Computed values

At the DD-r2SCANH level, O-form P2O5 shows a difference between the lowest direct and fundamental band gaps (E_dir − E_g) in DD-r2SCANH of 0.00 eV. At the r2SCAN meta-GGA level, rhombohedral Al2Sc3C2O2N (R-3m) (remark: without LO-TO splitting) shows a top zone-centre optical mode of 743 1/cm. At the DFT (PBEsol) level, Sc2RhH3 (Immm) shows a crystallographic density D_x of 5.24 g cm⁻³ and a density of states at the Fermi energy of 0.33 per eV per atom. According to r2SCAN+rVV10, monoclinic BiLaOS2 has a lowest optical phonon frequency at Γ of 31 1/cm, a highest Γ-point phonon frequency including LO–TO splitting of 546 1/cm and an average frequency ω_avg of the polar lattice vibrations of 73 1/cm. According to PBEsol, Reuss's bound at 300 K, rhombohedral hafnium niobium tin carbide HfNb4SnC4 (R-3m) has a B_R (300 K, PBEsol) of 214 GPa. According to r2SCAN+rVV10, orthorhombic potassium sulfide K2S5 (P2_12_12_1) has a crystallographic density D_x of 2.23 g cm⁻³, a formation energy with respect to competing phases of -11 meV atom⁻¹ and a cohesive energy of the solid of 3.18 eV atom⁻¹. Experimentally, it has a density of 2.13 g/cm³. At the r2SCAN+rVV10 level, monoclinic IrY3I2Br (P2_1/m) shows a V/N of 30.4 Å³/atom. At the G0W0@r2SCAN level, beta-GaSe (P63/mmc) shows a smallest direct energy gap from single-shot GW with r²SCAN orbitals and eigenvalues of 2.22 eV and a r2SCAN-based G0W0 direct–fundamental gap difference of 0.00 eV. Experimentally, GaSe (P63/mmc) has a smallest direct gap of 1.97 eV (powder, diffuse reflectance). According to r2SCAN meta-GGA, orthorhombic barium tin telluride Ba4SnTe5 (Imm2) has an E_form of -1.72 eV atom⁻¹. According to r2SCAN meta-GGA, tetragonal MgLa2H4O2 (I4/mmm) has an E_form of -1.56 eV atom⁻¹. At the DFT (PBEsol) level, hexagonal lanthanum nickel arsenide LaNiAs (P6_3/mmc) shows a magnetic moment of 0.00 Bohr magnetons per atom. At the PBE0 level, CsTaB2O6 (Cm) shows a magnetic moment of 0.00 Bohr magnetons per atom. At the evGW0 from PBE level, ReAlSi (P4/nmm) shows a minimum direct band gap (evGW0) of 1.45 eV. At the r2SCAN+rVV10 level, BiMnSe2I (C2/m) shows a crystallographic density D_x of 6.66 g cm⁻³, a formation energy with respect to competing phases of 4 meV atom⁻¹ and a cohesive energy of the solid of 3.24 eV atom⁻¹. According to r2SCAN meta-GGA, chalcopyrite CdGeP2 has a calculated bandgap of 1.19 eV. In the lab, it shows a band gap of 1.8 eV. According to r2SCAN+rVV10, RbBiS2 (P21/c) has a crystallographic density D_x of 4.75 g cm⁻³ and a cohesive energy of the solid of 3.24 eV atom⁻¹. According to DFT (PBE), hexagonal ReCaCN (P6_3mc) has a magnetic moment of 0.00 Bohr magnetons per atom. According to r2SCAN+rVV10, for the best-conducting or the mean polarisation, tetragonal barium platinum germanide BaPt2Ge2 (P4/nmm) (remark: above a zero of ε1 at 3.26 eV that is too damped to count) has a ħω_p of the lowest plasmon (most conductive polarisation or polarisation average) of 12.66 eV. According to r2SCAN meta-GGA, Sr2NH (R-3m) has a calculated Kane energy at the minimum direct band gap of 0.04 eV and a calculated blueshift of the optical absorption onset from the electronic band gap of 0.11 eV. According to HSE06 hybrid DFT, tetragonal cesium mercury niobium telluride CsHgNbTe4 (I-4) has a calculated minimum vertical gap between the valence and conduction bands of 1.98 eV. According to rev-vdW-DF2, 2H-NbLiS2 has a crystallographic density D_x of 4.35 g cm⁻³ and a formation energy with respect to competing phases of -62 meV atom⁻¹. At the r2SCAN+rVV10 level, ZrOSe (Pnma) shows an E_form of -2.65 eV atom⁻¹. At the r2SCAN meta-GGA level, Li2Cd3SiAs4 (C2) shows a calculated Kane energy at the minimum direct band gap of 7.46 eV and a calculated blueshift of the optical absorption onset from the electronic band gap of 0.15 eV. According to r2SCAN meta-GGA, hexagonal bismuth tantalum sulfide BiTaS2 (P6_3/mmc) has a crystallographic density D_x of 8.67 g cm⁻³, a formation energy with respect to competing phases of 37 meV atom⁻¹, a cohesive energy of the solid of 4.94 eV atom⁻¹ and a density of states at the Fermi energy of 0.19 per eV per atom. According to r2SCAN meta-GGA, trigonal AlAgSeS (P3m1) has an E_form of -0.74 eV atom⁻¹. At the DD-r2SCANH with spin-orbit coupling level, NbV2O6(PO4) (P4/n) shows a difference between the lowest direct and fundamental band gaps (E_dir − E_g) in DD-r2SCANH of 0.00 eV. According to r2SCAN meta-GGA, monoclinic copper magnesium tantalum oxide CuMg2TaO5 (Cm) has a crystallographic density D_x of 6.09 g cm⁻³ and a cohesive energy of the solid of 5.88 eV atom⁻¹. According to optB86b-vdW, trigonal Sn2Bi2PoTe4 (P-3m1) has a magnetic moment of 0.00 Bohr magnetons per atom. At the r2SCAN+D4 level, rhombohedral zinc uranium oxide ZnUO4 (R-3m) shows a crystallographic density D_x of 8.80 g cm⁻³ and a formation energy with respect to competing phases of 82 meV atom⁻¹. According to PET-OMat, Reuss's bound at 300 K (on a structure that the potential relaxed and DFT didn't), orthorhombic praseodymium osmium carbide PrOsC2 (Amm2) has a MLFF Reuss bound on the bulk modulus at T = 300 K of 120 GPa. According to r2SCAN, for the best-conducting or the mean polarisation, tetragonal barium niobium oxide Ba5Nb8O18 (P4/mmm) (remark: above a zero of ε1 at 1.52 eV that is too damped to count) has a ħω_p of the lowest plasmon (most conductive polarisation or polarisation average) of 13.46 eV. At the r2SCAN+rVV10, from the optical spectrum level, In2Ni3Se2 shandite shows a plasma frequency ω_p of the free electrons of 3.27 eV.